First-principles data

tetragonal ordered Cd0.5Zn0.5S [P-4m2] (-1.5% [100] uniaxial strain) was studied in Stillinger-Weber (force field), where its volume equals 22.0 Å³ per atom.
Within PET-MAD-S 1.6 (machine-learned potential), tetragonal NaCuS [P4/nmm] is found to have a volume of 16.5 Å³ per atom.
Within DFT (PBEsol), Si2CGe [Pm] (+2.4% uniaxial strain along [001]) is found to have a volume of 15.5 Å³ per atom.
CaPbHfTiO6 [I-4] (+2% biaxial strain in the (110) plane) was studied in DFT (LDA), where its volume equals 12.3 Å³ per atom.
tetragonal ordered ZnS0.4Se0.6 [I-4m2] (+1.5% isotropic strain within the (100) plane) was studied in PBE+D3(BJ), where its volume equals 21.6 Å³ per atom.
Within PBE+D3(BJ), InAl3Sb4 [Pmm2] (-2.25% biaxial strain in the (100) plane) is found to have a volume of 29.8 Å³ per atom.
In experiments on LiCaAlF6 (P-31c), the volume is 11.63 Å³/atom (diffraction). trigonal LiCaAlF6 [P312] was studied in DFT (PBE), where its volume equals 12.1 Å³ per atom.
hexagonal PbGe [P6_3mc] (-0.75% isotropic strain within the (11-20) plane) was studied in DFT (PBEsol), where its volume equals 31.1 Å³ per atom.
Experimentally, InSb (F-43m) has a volume of 33.85 Å³/atom (diffraction). monoclinic InSb [C2/m] was studied in DFT (r2SCAN), where its volume equals 27.1 Å³ per atom.
In the lab, LaTaO4 (Cmc21) shows a volume of 13.70 Å³/atom (diffraction). orthorhombic LaTaO4 was studied in DFT (PBEsol), where its volume equals 13.5 Å³ per atom.
monoclinic ordered Sn0.5Si0.5O2 [P2] (external pressure of 6 GPa) was studied in DFT (PBEsol), where its volume equals 11.0 Å³ per atom.
When WN (P-6m2) is measured, the volume is 10.23 Å³/atom (diffraction). NaCl-type WN was studied in MACE-MPA-0 (machine-learned potential), where its volume equals 10.6 Å³ per atom.
Within SevenNet-0 (machine-learned potential), cubic Nb4C3N [Pm-3m] is found to have a volume of 11.3 Å³ per atom.
Within MACE-MPA-0 (machine-learned potential), rhombohedral ordered Cd0.5Zn0.5S0.5Se0.5 [R3m] is found to have a volume of 25.0 Å³ per atom.
Within r2SCAN+rVV10, monoclinic Pt7NiGeSi7 [Pm] (+2.4% [010] uniaxial strain) is found to have a volume of 14.9 Å³ per atom.
Experiment gives unstrained WP2 (C2/m) a volume of 14.60 Å³/atom (diffraction). Within DFT (PBE), monoclinic WP2 (+2.4% [001] uniaxial strain) is found to have a volume of 15.0 Å³ per atom.